Calculated properties

1. Hf1 N4 Ti1 Zr2 (Cm, No. 8), (1+1) SL: PBE density 8.413 g/cm³, mean distance to the nearest neighbour 2.225 Å, lattice constant a 10.55 Å, lattice constant b 3.193 Å, lattice constant c 5.531 Å, β of the conventional cell 100.0 °
2. Bi4 O4 S1 Te1 (P4/nmm, No. 129), (2+2) SL: MACE-MPA-0 (machine-learned potential) volume 19.3 Å³/atom
3. Li1 S3 Sb1 (R3c, No. 161): PBEsol lattice constant a 6.344 Å, lattice constant c 17.01 Å, density 3.778 g/cm³, mean distance to the nearest neighbour 2.479 Å, mean distance from Sb to its 6 nearest neighbours 2.552 Å
4. MoSTe, sheet: HSE06@PBE (remark: doubtful) ionization potential 6.06 eV
5. wurtzite AlSb (P6_3mc, No. 186): PBE+D3(BJ) volume 29.2 Å³/atom [experiment: AlSb (F-43m): volume = 28.86 Å³/atom (diffraction)]
6. Pt4GeSi3 (Pm): r2SCAN density of states within about 0.4 eV of the Fermi level 0.230 states/eV per atom
7. MgCdSeS (Pc), 2 + 2 superlattice: HSE06@PBE computed band gap 2.60 eV
8. ordered ZnTe0.5Se0.5 (P3m1, No. 156): r²SCAN+D3(BJ) hole mass (harmonic mean over directions) 0.279 m_e
9. Br1 Cl1 Ni1, sheet: PBE+D3(BJ) formation energy -0.60 eV/atom
10. InGaO3 II: WC electron effective mass 0.18 m_e
11. TaNbAsP (Imm2), 1 + 1 superlattice: PBE+SOC density of states within about 0.4 eV of the Fermi level 0.221 states/eV per atom
12. galena (PbS) (Fm-3m, No. 225): PBE volume 27.1 Å³/atom [experiment: volume = 25.86 Å³/atom (120 K, diffraction)]